Simulation summary

* Al2GaP2As [P3m1]: GFN1-xTB (tight binding) atomic volume 21.8 Å^3/atom
* tetragonal perovskite KNbO$_{3}$, under uniaxial strain of -1% in the [100] direction: PBEsol atomic volume 12.7 Å^3/atom; vs observed: unstrained KNbO3 (P4mm): volume 12.98 Å³/atom (diffraction)
* rock-salt AsSc: rev-vdW-DF2 atomic volume 20.5 Å^3/atom; vs observed: volume 20.39 Å³/atom (diffraction)
* ordered Sn$_{0.25}$Si$_{0.75}$O$_{2}$ [R3m, No. 160]: MACE-MPA-0 (machine-learned potential) atomic volume 19.8 Å^3/atom
* ordered Ga$_{0.5}$Al$_{0.5}$P [P3m1, No. 156], pressure: 5 GPa: GFN1-xTB (tight binding) atomic volume 20.6 Å^3/atom
* Mg$_{5}$S$_{6}$Zn [P4/mmm, No. 123]: r2SCAN atomic volume 17.4 Å^3/atom
* ordered Zr$_{0.5}$Ti$_{0.5}$O$_{2}$ [I$\bar{4}$m2, No. 119], under biaxial strain of -1.6% in the (001) plane: rigid-ion Morse (force field) atomic volume 12.7 Å^3/atom
* Mo$_{2}$S$_{2}$SeTe [P3m1, No. 156], under biaxial strain of +1% in the (0001) plane: rVV10 atomic volume 21.4 Å^3/atom
* Cs$_{2}$S$_{2}$Zn [Ibam, No. 72], under biaxial strain of +1.5% in the (001) plane: LDA atomic volume 30.1 Å^3/atom
* hcp Cu, starting from hexagonal close packing: GFN1-xTB (tight binding) atomic volume 14.0 Å^3/atom; vs observed: Cu (Fm-3m): volume 11.81 Å³/atom (diffraction)
* Ta [Im-3m], +2% biaxial strain in the (001) plane: spline MEAM (force field) atomic volume 18.7 Å^3/atom; vs observed: unstrained Ta (Im-3m): volume 18.01 Å³/atom (diffraction)
* As$_{2}$PTlZn$_{3}$ [P$\bar{6}$m2, No. 187], under biaxial strain of +0.5% in the (0001) plane: PET-OMat-S (machine-learned potential) atomic volume 22.5 Å^3/atom
* CGeSnTa [P3m1, No. 156]: PBEsol atomic volume 18.0 Å^3/atom
* nisbite (NiSb$_{2}$): r2SCAN atomic volume 21.1 Å^3/atom; vs observed: volume 20.95 Å³/atom (diffraction)
* ordered Hf$_{0.2}$Zr$_{0.8}$Se$_{2}$ [R$\bar{3}$m, No. 166]: MACE-MPA-0 (machine-learned potential) atomic volume 23.7 Å^3/atom
* CHf$_{4}$N$_{4}$Zr [R3m, No. 160]: SevenNet-l3i5 (machine-learned potential) atomic volume 12.0 Å^3/atom